NaV3O8 (P21/m): theory against experiment

Volume. Calculations give 12.64 Å³/atom with DFT-HSE06, 13.07 Å³/atom with DFT-r2SCAN, 13.28 Å³/atom with PBE+U and 12.65 Å³/atom with r²SCAN+rVV10. In the lab it is 14.65 Å³/atom (diffraction).